| Formula | Symmetry | Functional | Volume [Å³ per atom] | observed |
|---|---|---|---|---|
| RbLiGe2I6 | #146 | r²SCAN | 41.1 | - |
| CsSnF3 | #161 | rev-vdW-DF2 | 22.5 | CsSnF3 (P21/c): volume 22.72 Å³/atom (296 K, diffraction) |
| Ca3N | #164 | BEEF-vdW | 28.2 | - |
| RhH | #216 | r²SCAN | 8.8 | - |